## TaRuRhTi intermetallic (space group No. 99)
PET-OMat-S (machine-learned potential) results
elastic stiffness constant C44: 67.53 GPa
Poisson's ratio (Voigt–Reuss–Hill average): 0.352
longitudinal wave velocity of the polycrystalline aggregate: 5.146 km s⁻¹
transverse sound velocity vt of the polycrystalline aggregate: 2.461 km s⁻¹
Debye temperature from elastic wave velocities: 331.2 K

## delafossite CuGaO2 (space group R-3m), at 20 GPa
PET-OMAD-S (machine-learned potential) results
elastic stiffness constant C44: 7.83 GPa
Poisson's ratio (Voigt–Reuss–Hill average): 0.412

## gallium yttrium nitride (GaYN2) (space group No. 115)
PET-OMat-S (machine-learned potential) results
elastic stiffness constant C44: 24.28 GPa
Poisson's ratio (Voigt–Reuss–Hill average): 0.368
longitudinal wave velocity of the polycrystalline aggregate: 5.652 km s⁻¹
transverse sound velocity vt of the polycrystalline aggregate: 2.579 km s⁻¹
Debye temperature from elastic wave velocities: 351.4 K

## scheelite-type barium molybdate(VI), at 12 gigapascals
PET-OMAD-S (machine-learned potential) results
elastic stiffness constant C44: 29.34 GPa
Poisson's ratio (Voigt–Reuss–Hill average): 0.402
longitudinal wave velocity of the polycrystalline aggregate: 4.968 km s⁻¹
transverse sound velocity vt of the polycrystalline aggregate: 2.014 km s⁻¹
Debye temperature from elastic wave velocities: 280.2 K
experiment: BaMoO4 (I41/a) at ambient pressure: Debye temperature = 295 K (calorimetric, relaxation calorimetry at very low temperatures)

## B2NAs (space group P-4m2)
PET-OMAD-S (machine-learned potential) results
elastic stiffness constant C44: 167.9 GPa
Poisson's ratio (Voigt–Reuss–Hill average): 0.233
hardness (Vickers, empirical estimate): 19.21 GPa
longitudinal wave velocity of the polycrystalline aggregate: 8.701 km s⁻¹
transverse sound velocity vt of the polycrystalline aggregate: 5.136 km s⁻¹
Debye temperature from elastic wave velocities: 799.5 K

## AlIn2N2P (space group No. 119)
SevenNet-0 (machine-learned potential) results
remark: doubtful: it relaxed to a cell whose proportions differ from the given one's by over 8%
elastic stiffness constant C44: 4.22 GPa
Poisson's ratio (Voigt–Reuss–Hill average): 0.428
hardness (Vickers, empirical estimate): 2.207 GPa

## AlWCAs (space group P3m1)
PET-OMAD-S (machine-learned potential) results
elastic stiffness constant C44: 29.28 GPa
Poisson's ratio (Voigt–Reuss–Hill average): 0.421
longitudinal wave velocity of the polycrystalline aggregate: 4.817 km s⁻¹
transverse sound velocity vt of the polycrystalline aggregate: 1.776 km s⁻¹
Debye temperature from elastic wave velocities: 237.9 K

## B1 yttrium monosulphide
DFT-PBEsol results
elastic stiffness constant C44: 25.01 GPa
Poisson's ratio (Voigt–Reuss–Hill average): 0.294
longitudinal wave velocity of the polycrystalline aggregate: 5.870 km s⁻¹
transverse sound velocity vt of the polycrystalline aggregate: 3.170 km s⁻¹
Debye temperature from elastic wave velocities: 386.0 K
experiment: C44 = 30 GPa, Poisson's ratio = 0.284 (single crystal, isotropic average of ultrasonic single-crystal elastic constants), longitudinal speed of sound = 5.794 km/s (single crystal, isotropic average of ultrasonic single-crystal elastic constants), transverse speed of sound = 3181 m/s (NaCl type, polycrystal), Debye temperature = 370 K (from elastic constants, calculated from measured sound velocities, sound velocity)

## O3-NaScO2 (space group R-3m)
PET-OMAD-S (machine-learned potential) results
elastic stiffness constant C44: 47.92 GPa
Poisson's ratio (Voigt–Reuss–Hill average): 0.218
longitudinal wave velocity of the polycrystalline aggregate: 7.507 km s⁻¹
transverse sound velocity vt of the polycrystalline aggregate: 4.507 km s⁻¹
Debye temperature from elastic wave velocities: 655.5 K

## Hf2ZrC2N (space group P-3m1)
PET-OMAD-S (machine-learned potential) results
elastic stiffness constant C44: 183.4 GPa
Poisson's ratio (Voigt–Reuss–Hill average): 0.219
longitudinal wave velocity of the polycrystalline aggregate: 6.395 km s⁻¹
transverse sound velocity vt of the polycrystalline aggregate: 3.836 km s⁻¹
Debye temperature from elastic wave velocities: 549.8 K

## CsCl-type ScPt
DFT-PBEsol results
elastic stiffness constant C44: 58.77 GPa
Poisson's ratio (Voigt–Reuss–Hill average): 0.365
longitudinal wave velocity of the polycrystalline aggregate: 4.282 km s⁻¹
transverse sound velocity vt of the polycrystalline aggregate: 1.974 km s⁻¹
Debye temperature from elastic wave velocities: 255.6 K
experiment: Debye temperature = 227 K (CsCl type, calorimetric, extrapolated to 0 K)

## ordered GaP0.5As0.5 (space group No. 166)
PET-OMat-S (machine-learned potential) results
elastic stiffness constant C44: 39.19 GPa
Poisson's ratio (Voigt–Reuss–Hill average): 0.328
longitudinal wave velocity of the polycrystalline aggregate: 4.607 km s⁻¹
transverse sound velocity vt of the polycrystalline aggregate: 2.332 km s⁻¹
Debye temperature from elastic wave velocities: 295.0 K